F5KNi (Pna21, #33), non-spin-polarized
functional: r²SCAN
formation energy: -2.18 eV atom⁻¹

CuLiO (I4/mmm, #139), (110) slab
functional: r²SCAN
surface energy: 0.46 J/m²

AlHV3 (P42/mnm, #136), (101) slab
functional: r²SCAN
workfunction: 4.16 eV

CdZn2I6 (Fdd2)
functional: r²SCAN+rVV10
shear modulus G: 5 GPa
tensile modulus: 13 GPa

O8Sb2Te (P21/c, #14), (100) slab
functional: r²SCAN
surface energy: 0.91 J/m²

Nb7Zr (Im-3m, #229)
functional: GGA-PBEsol
logarithmically averaged phonon energy ħω_log: 12.2 meV
clean-limit London penetration depth: 38 nm
coherence length ξ of the defect-free superconductor: 14 nm
relative width of the superconducting gap distribution on the Fermi surface: 17 %
λ_ep⟨(ħω)²⟩: 350 meV²

FeTaTe3 (P21/m)
functional: r²SCAN+rVV10
magnetization M: 0.00 μ_B/atom

NbWReS6 (P21/m)
functional: r²SCAN
magnetization M: 0.00 μ_B/atom

BaF4Sr (I41/amd, #141)
functional: r²SCAN
volume: 17.9 Å³/atom

cubic perovskite SrFeO3 (Pm-3m)
functional: r²SCAN, from the optical spectrum
intraband plasma frequency: 3.73 eV

alpha-Fe2O3 (R-3c)
functional: r²SCAN+U
volume: 10.1 Å³/atom
observed: volume 10.06 Å³/atom (diffraction)

Ca2Hf5O12 (P-1, #2)
functional: G0W0 with the Bethe-Salpeter equation (from r²SCAN)
lowest direct exciton energy (G0W0+BSE): 6.01 eV
calculated electron–hole binding energy counted in the optical gap E_opt: 0.80 eV

KMgBr3 (R-3)
functional: HSE
calculated energy band gap: 5.56 eV

BHoO3 (R-3c, #167), (01-12) slab
functional: r²SCAN
surface energy: 1.10 J/m²

B3CaGaO7 (Cmme, #67)
functional: r²SCAN, of the electrons alone, at long wavelengths
birefringence magnitude: 0.042
optical refractive index: 1.778

Sr2Ti5O12 (Amm2)
functional: r²SCAN
high-frequency dielectric constant ε_∞: 5.50
frequency of the softest optical mode at the Brillouin-zone center: 32 cm^-1
maximum phonon frequency ω_max at Γ (with NAC): 853 cm^-1
lowest polar transverse optical phonon frequency ω_TO: 90 cm^-1
zero-frequency birefringence: 3.83